MgCoO2 in Pmc21, under biaxial strain of -2.25% in the (001) plane by revPBE -> magnetic moment 0.00 μB per atom
Fe4STe3 in Amm2 by r²SCAN -> magnetic moment 1.22 μB per atom
BiMn2VO7 in Cm, -1% biaxial strain in the (001) plane by LAK -> magnetic moment 0.73 μB per atom
Co2AgCu2 in R-3m, under biaxial strain of +2.4% in the (0001) plane by GGA-PBE -> magnetic moment 0.67 μB per atom
LiScFe2O4 in P4/mmm by r²SCAN -> magnetic moment 0.84 μB per atom
MgCo2Sn2S2 in C2/m by GGA-PBE -> magnetic moment 0.12 μB per atom
CrTi6C4Al in P-6m2 by r²SCAN -> magnetic moment 0.20 μB per atom
Nb3Mo3CoAg in R3, under biaxial strain of +1.5% in the (0001) plane by GGA-PBE -> magnetic moment 0.17 μB per atom
Fe3B2O6 in Pnnm by PBE+U -> magnetic moment 0.00 μB per atom
FePtNi6 in P4/mmm, +3.6% [110]/[001] shear strain by revPBE -> magnetic moment 0.88 μB per atom
EuHfO2S in P4/mmm, using the EuTiO2S cell parameters by GGA-PBEsol -> magnetic moment 1.40 μB per atom
CrBr3, sheet by WC -> magnetic moment 0.75 μB per atom
hematite (iron(III) oxide) by LAK -> magnetic moment 0.00 μB per atom; vs measured: saturation moment per atom = 0.002 μB (α (hematite), in a saturating field, along perpendicular to [111], weak ferromagnetic moment of canted antiferromagnet)
MgFeO3 in R-3 by rev-vdW-DF2 -> magnetic moment 0.40 μB per atom
CeIr3B2 in P6/mmm, using the LuIr3B2 cell parameters by GGA-PBEsol -> magnetic moment 0.07 μB per atom
MnCl2 (manganese chloride) in P42/nmc, using the ZnCl2 cell parameters by DFT-LDA -> magnetic moment 1.67 μB per atom
Fe3AlH in Pm-3m, -0.8% strain applied along the [110] axis by DFT-LDA -> magnetic moment 1.18 μB per atom
Rb4CrPtF12 in R-3m, using the K4CrPtF12 cell parameters by r²SCAN -> magnetic moment 0.11 μB per atom
Li2MnO2 in P-3m1, +1.5% uniaxial strain along [0001], other dimensions held by SCAN -> magnetic moment 1.00 μB per atom
Co2S2O9 in Fdd2 by r²SCAN -> magnetic moment 0.00 μB per atom
L12 Ni3Fe in Pm-3m by r²SCAN -> magnetic moment 1.31 μB per atom; vs measured: saturation moment per atom = 1.183 μB (magnetic induction)
CsCoMnF6 in Imma by r²SCAN -> magnetic moment 0.78 μB per atom
NiCoPt2 in Cmmm, under biaxial strain of -2% in the (010) plane by GGA-PBEsol -> magnetic moment 0.80 μB per atom
BaSrRu2O6 in Fm-3m by GGA-PBE -> magnetic moment 0.32 μB per atom
V2SbTe2 in P63/mmc, using the Ni2SbTe2 cell parameters by DFT-LDA -> magnetic moment 0.23 μB per atom
VZr3S2Se6 in Pm by GGA-PBE -> magnetic moment 0.09 μB per atom
Co2B in I4/mcm by GGA-PBE -> magnetic moment 0.62 μB per atom; vs measured: saturation moment per atom = 0.507 μB (Al2Cu type, bulk magnetic measurements)
Fe2Au3 in I4/mmm by WC -> magnetic moment 1.20 μB per atom
Li2FeF5 in C2/c by r²SCAN -> magnetic moment 0.00 μB per atom
EuGaO3 in C2/m, -1.6% strain applied along the [100] axis by GGA-PBEsol -> magnetic moment 1.20 μB per atom
FeNiB2 in Amm2, [100] axis strained by +1.5%, remaining dimensions unchanged by GGA-PBE -> magnetic moment 0.29 μB per atom
Mn2STe in Pm, +0.75% uniaxial strain along [100] by GGA-PBE -> magnetic moment 0.00 μB per atom